Calculations on substitutional Ag in bcc Au (1 in 32) with PET-MAD-S 1.6 (machine-learned potential) yield a substitution energy of -0.04 eV.

With LDA, we obtain for a (001)-oriented surface of BaSi (Cmcm) (22.5 Å film) a surface energy σ of 0.74 J m⁻².

Calculations on zinc-blende GaN (F-43m) with PBE+D3 yield a V/N of 11.7 A^3/atom. In the lab, GaN (P63mc) shows a volume of 11.52 Å³/atom (diffraction).

Calculations on a (100)-oriented surface of BiBaO2Cl (Cmcm) (8.7 Å film) with r2SCAN yield a surface energy σ of 0.95 J m⁻².

With PBEsol, we obtain for Pt2GeSi (Pmn21) an E_f of -0.61 eV/atom.

Calculations on a (100)-oriented surface of Nb2CN (Imm2) (6.0 Å film) with PBE yield a surface energy σ of 2.66 J m⁻².

Calculations on a (110)-oriented surface of CsCl-type CsI (Pm-3m) (16.5 Å film) with PBEsol (remark: doubtful: it includes the strain energy of another functional's geometry) yield a surface energy σ of 0.13 J m⁻².

With r²SCAN+D3(BJ), we obtain for a Sb substitutional on Se (site 2 of 3) in WNbSe3Te (P3m1) (1 in 12) (remark: doubtful: the average over energy may be far from the value at the Fermi level itself, and can even change the other way) an electronic DOS in a window of about ±0.4 eV centered on the Fermi energy of 0.406 states/eV per atom.

With PBE+D3(BJ), we obtain for a (11-20)-oriented surface of Zn2SeTe (P3m1) (4.2 Å film) an electron affinity of 3.14 eV.

With r2SCAN, we obtain for a Na substitutional on Mg in ZnMg2O3 (P-3m1) (1 in 8) a calculated max. energy gap near EF of 3.705 eV and a calculated gap between the highest occupied and lowest unoccupied levels of 0.000 eV.

Calculations on the (101) surface of ThCr2Si2-type LaCo2P2 (I4/mmm) (3.5 Å film) with PBEsol yield an average nearest-neighbor distance ⟨dNN⟩ of 2.288 Å, a z_max − z_min of the slab's atomic positions of 2.345 Å and a minimum nearest-neighbour distance of 2.125 Å.

Calculations on GaAlO3 (R32) with PBE yield a calculated band gap Eg of 4.13 eV. As measured, GaAlO3 (alloy, R-3c) has a band gap of 6.45 eV (film, XPS energy-loss onset).